At the PBE+D3(BJ) level, CuBiSCl2 [Cmcm] (+1% uniaxial strain along [100]) shows a calculated smallest direct gap of 0.610 eV. In the lab, CuBiSCl2 (Cmcm) shows an optical gap of 1.25 eV (at an unstated temperature, by diffuse reflectance, on a polycrystalline sample). According to HSE06@PBE, Ba$_2$CaWS$_6$ [I4/m] has a calculated smallest direct gap of 1.404 eV. According to HSE06@PBE, GeSi$_5$ [I$\bar{4}$m2] has a calculated smallest direct gap of 1.149 eV. At the revTPSS level, ordered Zn$_{0.75}$Hg$_{0.25}$Se$_{0.25}$Te$_{0.75}$ [R3m] (remark: doubtful: the gap is so narrow that the bands may be crossed or inverted) shows a calculated smallest direct gap of 0.144 eV.